Calculated properties

| crystal | symmetry | expt. | method | mean atomic volume [Å3/atom] |
|---|---|---|---|---|
| SnS$_{3}$ | P1 | - | r²SCAN+rVV10 | 25 |
| CuMnAsO$_{4}$ | Cmcm | - | r²SCAN+U | 12 |
| NiGaF5 | C2/c | - | r²SCAN+U | 12 |
| SiO$_{2}$ | I$\bar{4}$2d | SiO2 (P3221): volume = 12.58 Å³/atom (298 K, diffraction) | PBE0 | 14 |
| Hf$_{3}$BN$_{5}$ | Pbam | - | r2SCAN meta-GGA | 11 |
| BaHfSe$_{3}$ | Pnma | - | r²SCAN+rVV10 | 27 |
| Mg$_{2}$HgO$_{3}$ | P3m1 | - | r²SCAN+rVV10 | 13 |
| CuHfVO5 | P-3m1 | - | r2SCAN meta-GGA | 17 |
| BeAl$_{2}$Ge$_{2}$As$_{4}$ | I4$_{1}$/amd | - | r²SCAN+rVV10 | 22 |
| HfVZn$_{2}$ | R3m | - | r2SCAN meta-GGA | 16 |
| Mn$_{2}$FeN$_{2}$ | I4/mmm | - | r2SCAN meta-GGA | 10 |
| Ba$_{3}$BiSnO$_{4}$ | C2/m | - | r2SCAN meta-GGA | 21 |